DFT results

PBE gives tetragonal SmNi₂Zn₂ in #129 an a of 3.934 angstrom and a lattice parameter c of 10.69 angstrom.
HSE06+D3(BJ) predicts that trigonal Al₃PAs₂ in #156 ([112̄0]–[0001] shear strain: +1.5%) has a calculated energy band gap of 2.03 eV.
r2SCAN+D3(BJ)-ATM gives rhombohedral ZrSn₃S₈ in #166 an electron effective mass m* of 0.44 m_0.
r2SCAN+rVV10 predicts that Sn3S2Se4 in C2/m (+1.5% biaxial strain in the (100) plane, other dimensions held) has a calculated energy band gap of 0.84 eV.
PBE gives orthorhombic ZrTi₃V₂N₆ in #25 (+1.6% biaxial (001) strain at constant perpendicular cell length) a N(E) within ~0.4 eV of E_F of 0.606 states/eV per atom.
PBE gives a freestanding sheet of GeSc₂Te₄ (uniaxial strain ε_xx = +2.4%, x ∥ shortest lattice vector) a calculated minimum direct band gap of 1.087 eV.
PBEsol gives a freestanding sheet of cesium sulfide a calculated energy band gap of 1.39 eV.
SevenNet-0 (machine-learned potential) gives tetragonal CePbCuO₄ in #107 a bulk modulus B of 39 GPa.
EAM (force field) predicts that dhcp aluminum in #194 has a mean atomic volume of 16.6 Å³/atom. In the lab, Al (Fm-3m) shows a volume of 16.60 Å³/atom (diffraction).
AM05 predicts that orthorhombic Sn₂SiGeO₈ in #47 has a mean atomic volume of 10.8 Å³/atom.
MS2 gives rhombohedral BiSbSe₂Te in #160 an electron effective mass m* of 0.13 m_0.
PET-MAD-S 1.6+D3(BJ) (machine-learned potential) predicts that a freestanding sheet of InGaSe₂ (remark: without LO-TO splitting) has a highest phonon wavenumber at q = 0 (without LO–TO splitting) of 271 cm-1.
LDA predicts that monoclinic vanadium(III) oxychloride in #13 has a largest local spin magnetic moment μ_spin of 1.390 Bohr magnetons. As measured, it has an ordered moment of 1.3 μB (monoclinic low-temperature phase, P112/n, for V, 2 K, neutron powder diffraction).
MACE-MPA-0 (machine-learned potential) gives rhombohedral NiZnTe₂ in #160 a bulk modulus B of 53 GPa.
PBEsol gives monoclinic titanium orthosilicate in #3 (biaxially strained by -0.5% in the (001) plane) a calculated minimum direct band gap of 4.026 eV.
r2SCAN gives cubic lutetium dihydride in #225 (at the lattice parameters of LaH₂) a N(E) within ~0.2 eV of E_F of 0.242 states/eV per atom, an average Fermi velocity of 6.505 10⁵ m/s, a G_VRH of 24.06 GPa, a Young's modulus (Voigt–Reuss–Hill average) of 44.60 GPa, an elastic stiffness coefficient c11 of 53.83 GPa and an elastic stiffness coefficient c12 of -7.45 GPa.
PBEsol gives hexagonal Li₂NF in #187 (at a pressure of 10 GPa) a calculated energy band gap of 0.00 eV.
MS2 predicts that trigonal Bi₈Se₃S in #156 has a N(E) within ~0.4 eV of E_F of 0.424 states/eV per atom.
MACE-MPA-0+D3(BJ) (machine-learned potential) gives Al4PAsSb2 in Cm (+1% biaxial strain in the (100) plane) a lowest q = 0 optical phonon frequency ν_opt (minus sign if imaginary) of 63.83 cm-1.
PBE predicts that Cs2PbHgBr6 in P4/mmm (at 1.5 GPa) has a volumetric strain of -6.342 %.
PBE gives a sheet of HgZnCl4 (+3% uniaxial strain in its plane, at right angles to a shortest lattice vector) an EA of 5.00 eV.
LDA predicts that β-SnSe in Cmcm (-3% uniaxial strain along [100], other dimensions held) has a strain energy of 7.450 meV atom⁻¹ and an applied uniaxial stress (σ > 0 for tension) of -3.189 GPa.
PBEsol predicts that Mg4SSe2Te in P3m1 (remark: without LO-TO splitting) has a highest phonon wavenumber at q = 0 (without LO–TO splitting) of 366 cm-1.
SCAN predicts that hexagonal KHgSb in #194 (-4.5% uniaxial strain parallel to [11̄00]) has a calculated energy band gap of 0.00 eV. Measurements on KHgSb (P63/mmc) find a band gap of 0.2 eV (roughly, an indirect gap, at 10 K, by angle-resolved photoemission, on a single crystal).